Computed values

Al3As2Sb (space group P3m1), +3% shear strain between [11-20] and [1-100]
functional: PBEsol
remark: doubtful
electron band mass: 0.33 m_e

SnGe7Si2 (space group R3m)
functional: GFN1-xTB (tight binding)
near-Fermi-level density of states (DOS, window half-width ≈ 0.2 eV): 0.054 states/eV per atom

TiSnS (space group P3m1)
functional: WC
remark: doubtful: it includes the strain energy of another functional's geometry
E_f: -0.76 eV atom⁻¹

InGa3P4 (space group R3m)
functional: PBEsol
directional harmonic mean hole mass ⟨1/m_h*⟩⁻¹: 0.223 m_e

Ru2CoNiSi8 (space group R-3m)
functional: SevenNet-0 (machine-learned potential)
lowest optical phonon frequency at Γ (imaginary shown as negative): 26.08 cm^-1

1T-TiSe2 (space group P-3m1)
functional: LDA
near-Fermi-level density of states (DOS, window half-width ≈ 0.2 eV): 0.324 states/eV per atom
average Fermi velocity: 4.241 10⁵ m/s
directionally averaged bare plasma frequency: 2.924 eV
basal-plane Drude plasma energy ħω_p: 3.142 eV
c-axis Drude plasma frequency: 2.428 eV
direction-averaged resistivity scaling figure of merit (ρ_0λ): 30.04 10⁻¹⁶ Ω m²
experimental value: plasma energy = 0.992 eV (single crystal, in the basal plane, 300 K, Drude-Lorentz fit to infrared reflectance)

LaInSTe (space group R3m)
functional: PBEsol
lattice parameter along the a axis: 4.378 Å
lattice constant c: 22.72 Å
volumetric mass density: 5.460 g/cc
mean nearest-neighbour distance: 3.029 Å

AuSbAsI (space group R3m)
functional: AM05
E_f: 0.10 eV atom⁻¹

Si3Ge7 (space group Cm)
functional: PBE
volumetric mass density: 4.318 g/cc
mean nearest-neighbour distance: 2.435 Å
lattice parameter along the a axis: 13.29 Å
lattice constant b: 4.011 Å
lattice constant c: 9.823 Å
lattice parameter β (conventional cell): 119.5 degrees

Li2TaVO6 (space group R3), on the lattice of Li2TaNbO6
functional: PBE
theoretical E_g (direct): 2.573 eV

VSe2, sheet, -1% biaxial strain in its plane
functional: PBE
remark: without LO-TO splitting
highest-frequency Γ mode without LO–TO splitting: 345 cm^-1

AuNiO2 (space group P6_3/mmc)
functional: PBEsol
net magnetization: 0.17 μ_B/atom

Ga6AlSb7 (space group Imm2), at 3 GPa
functional: LDA
V/N: 26.6 Å3/atom

Sn2GeC2 (space group R3m)
functional: TPSS
near-Fermi-level density of states (DOS, window half-width ≈ 0.2 eV): 0.254 states/eV per atom

WMoSe4 (space group Pmma), +2% biaxial strain in the (100) plane
functional: GFN1-xTB (tight binding)
theoretical E_g: 1.12 eV
experimental value: Mo0.5W0.5Se2 (monolayer, P63/mmc): optical gap = 1.57 eV (monolayer, 300 K, photoluminescence)

Al2TeSe (space group R3m)
functional: RPBE
remark: doubtful: it includes the strain energy of another functional's geometry
E_f: -0.50 eV atom⁻¹

LaLu2NbO7 (space group Cmcm)
functional: optB88-vdW
remark: doubtful: it includes the strain energy of another functional's geometry
E_f: -3.65 eV atom⁻¹

Sn3SSeTe (space group P3m1)
functional: r2SCAN
C33: 31.52 GPa
C44: 22.21 GPa
VRH Poisson's ratio: 0.271
polycrystalline longitudinal elastic wave velocity v_l: 3.159 km/s
v_t (polycrystal): 1.771 km/s
Θ_D (elastic): 192.4 K

CuAu-ordered Ga2PAs, +0.5% uniaxial strain along [001]
functional: PBEsol
remark: without LO-TO splitting
highest-frequency Γ mode without LO–TO splitting: 342 cm^-1

cubic BaZrO3 (space group Pm-3m), -2% biaxial strain in the (111) plane
functional: HSE06@PBE
theoretical E_g (direct): 5.111 eV
experimental value: unstrained BaZrO3 (cubic perovskite, Pm-3m): smallest direct gap = 4.89 eV (UV-visible transmittance)

SnSi2CGe2 (space group P3m1)
functional: PBE
near-Fermi-level density of states (DOS, window half-width ≈ 0.2 eV): 0.273 states/eV per atom

SrZrAl8 (space group C2/m)
functional: r2SCAN
V/N: 20.1 Å3/atom

LiNbO2S (space group Cc)
functional: PBEsol
E_f: -2.00 eV atom⁻¹

PtPdSi (space group F-43m)
functional: LDA
near-Fermi-level density of states (DOS, window half-width ≈ 0.2 eV): 0.444 states/eV per atom
average Fermi velocity: 6.399 10⁵ m/s